{"compound": "CaLi₂", "space_group": "Fd-3m", "method": "PBEsol", "phonon-limited resistivity at 300 K [μΩ cm]": 10.0}
{"compound": "CCsFO₃Sr", "space_group": "P-6m2", "method": "HSE06", "calculated smallest direct gap [eV]": 6.003}
{"compound": "BeTe", "space_group": "P-3m1", "method": "r2SCAN+D3(BJ)", "lattice constant a [Å]": 3.943, "lattice constant c [Å]": 6.967, "density [g/cm³]": 4.837, "mean distance to the nearest neighbour [Å]": 2.450, "experiment": "BeTe (zincblende, F-43m): density = 5.09 g/cm³ (calculated density)"}
{"compound": "Bi₂In₇P₃Sb₂", "space_group": "R3m", "method": "r2SCAN+SOC", "remark": "doubtful: it includes the strain energy of another functional's geometry", "energy of formation [eV/atom]": -0.18}
{"compound": "Cd₄Hg₂STe₅", "space_group": "P3m1", "system": "-2% biaxial strain in the (0001) plane", "method": "HSE06", "calculated smallest direct gap [eV]": 0.331, "energy relative to the unstrained cell [meV/atom]": 6.833, "mean in-plane stress, positive in tension [GPa]": -1.649}
{"compound": "Ga₄SSeTe₂", "space_group": "R3m", "method": "N12", "mean electron mass [m_e]": 0.16}
{"compound": "Rn", "space_group": "P6₃/mmc", "system": "at 3 GPa", "method": "rVV10", "volume [Å³/atom]": 47.2}
{"compound": "Al₃Cu₂Ir", "space_group": "P-3m1", "method": "r2SCAN", "density [g/cm³]": 8.427, "mean distance to the nearest neighbour [Å]": 2.561, "lattice constant a [Å]": 4.202, "lattice constant c [Å]": 5.159, "mean distance from the Ir site to its 8 nearest neighbours [Å]": 2.580}
{"compound": "CGe₄Sn₃", "space_group": "P3m1", "system": "at 6 GPa", "method": "HISS", "calculated band gap [eV]": 0.00}
{"compound": "BiI₂O₂Y", "space_group": "P4mm", "method": "G0W0+BSE", "refractive index at 589 nm with excitons": 2.528}
{"compound": "InOSr₃", "space_group": "Pm-3m", "method": "SevenNet-0 (machine-learned potential)", "longitudinal speed of sound in a polycrystal [km/s]": 4.126, "transverse speed of sound in a polycrystal [km/s]": 2.241, "elastic Debye temperature [K]": 244.2}
{"compound": "Ag₅Sr", "space_group": "F-43m", "system": "at 1.5 GPa", "method": "PET-OMat-S (machine-learned potential)", "lowest optical phonon at the zone centre (negative if imaginary) [cm⁻¹]": 50.37}
{"compound": "GeNb₄Sn₃", "space_group": "P-43m", "method": "r2SCAN", "lowest optical phonon at the zone centre (negative if imaginary) [cm⁻¹]": -59.94}
{"compound": "AsHNa₂", "space_group": "I4mm", "method": "PET-OMAD-S (machine-learned potential)", "shear modulus (Hill average) [GPa]": 9.56, "Young's modulus (Hill average) [GPa]": 24.65, "elastic constant C11 [GPa]": 44.00, "elastic constant C12 [GPa]": 8.55, "elastic constant C13 [GPa]": 8.79, "elastic constant C33 [GPa]": 36.09}
{"compound": "Cu3Au-type GeMn₃", "system": "-1.2% uniaxial strain along [001]", "method": "LAK", "remark": "doubtful", "volume [Å³/atom]": 15.9}
{"compound": "TiVAlN", "space_group": "P-6m2", "method": "MS-B86bl", "volume [Å³/atom]": 12.4}
{"compound": "BeO", "space_group": "I4/m", "system": "+4.5% biaxial strain in the (001) plane", "method": "HSE06", "calculated band gap [eV]": 7.68, "experiment": "unstrained BeO (P63mc): band gap = 10.6 eV"}
{"compound": "Zr2TeSe6", "space_group": "C2/m", "method": "rVV10", "hole mass (harmonic mean over directions) [m_e]": 0.575}
{"compound": "Au₂PRbTe₄", "space_group": "I222", "method": "r2SCAN", "remark": "without LO-TO splitting", "top optical phonon [cm-1]": 350}
{"compound": "CrSiTe₃", "space_group": "R-3", "system": "+2.4% uniaxial strain along [1-100], other dimensions held", "method": "HISS", "calculated band gap [eV]": 0.94, "experiment": "unstrained CrSiTe3 (layered rhombohedral R-3): band gap = 0.4 eV (single crystal, 300 K, UV-visible absorption)"}
{"compound": "CuFePd₂", "space_group": "P4/mmm", "method": "r2SCAN", "lattice constant a [Å]": 2.766, "lattice constant c [Å]": 7.066, "density [g/cm³]": 10.20, "mean distance to the nearest neighbour [Å]": 2.633, "shortest distance from Cu to its first shell of neighbours [Å]": 2.631, "longest distance from Cu to its first shell of neighbours [Å]": 2.766}
{"compound": "BInN₂", "space_group": "P-4m2", "system": "+1.5% uniaxial strain along [001]", "method": "r2SCAN", "energy relative to the unstrained cell [meV/atom]": 2.333, "uniaxial stress, positive in tension [GPa]": 5.212}
{"compound": "Au₂Bi₂O₂SSe", "space_group": "P4mm", "system": "on the lattice of Ag2Bi2O2SSe", "method": "rVV10", "lowest optical phonon at the zone centre (negative if imaginary) [cm⁻¹]": -116.8}
{"compound": "Ta₄Ti", "space_group": "R-3m", "system": "-3.6% biaxial strain in the (0001) plane, other dimensions held", "method": "PET-OMAD-S (machine-learned potential)", "energy relative to the unstrained cell [meV/atom]": 51.71, "mean in-plane stress, positive in tension [GPa]": -14.35}
{"compound": "Nb₂O₅", "space_group": "C2/m", "system": "-0.8% uniaxial strain along [100]", "method": "HSE06", "calculated smallest direct gap [eV]": 4.144, "experiment": "unstrained Nb2O5 (orthorhombic, Pbam): band gap = 3.5 eV"}
{"compound": "CSiTa₂", "space_group": "P6₃/mmc", "method": "SevenNet-0 (machine-learned potential)", "energy of formation [eV/atom]": -0.61}
{"compound": "Ge₂PbSi₂", "space_group": "Cm", "method": "SCAN", "density of states within about 0.2 eV of the Fermi level [states/eV per atom]": 0.052}
{"compound": "HfSi₂TaW₂", "space_group": "Fmm2", "method": "HSE12s", "remark": "without LO-TO splitting", "top optical phonon [cm-1]": 468}
{"compound": "TaRhNi4", "space_group": "F-43m", "system": "-0.75% biaxial strain in the (001) plane", "method": "r2SCAN", "volume [Å³/atom]": 11.8}
{"compound": "Sc2NbSi2", "space_group": "P4/mbm", "method": "r2SCAN", "volume [Å³/atom]": 17.9}
{"compound": "AlInK₂Te₄", "space_group": "I-42m", "method": "r2SCAN", "density [g/cm³]": 4.454, "mean distance to the nearest neighbour [Å]": 2.916, "lattice constant a [Å]": 8.698, "lattice constant c [Å]": 7.199, "mean distance from the In site to its 4 nearest neighbours [Å]": 2.822}
{"compound": "Al₂B₂GaInSb₆", "space_group": "Cm", "method": "r2SCAN", "density of states within about 0.4 eV of the Fermi level [states/eV per atom]": 0.059, "highest zone-centre vibration of the computed cell [cm⁻¹]": 537.1, "energy of mixing from InAlBSb3 and GaAlBSb3 in the P3m1 structure [meV/atom]": 4.588}